Calculated properties

B3 ZnO by r²SCAN+D3(BJ) -> volume 11.6 Å³ per atom; vs measured: ZnO (P63mc): volume = 11.90 Å³/atom (293 K, diffraction)
trigonal InGa3Se3S (#156) by PET-OMat-S+D3(BJ) (machine-learned potential) -> bulk modulus 32 GPa
monoclinic InGa4ScN6 (#8) by revPBE -> electron effective mass 0.18 electron masses
rhombohedral CoNiCu4 (#166) by MACE-MPA-0 (machine-learned potential) -> lowest optical phonon at the zone centre (negative if imaginary) 45.19 cm⁻¹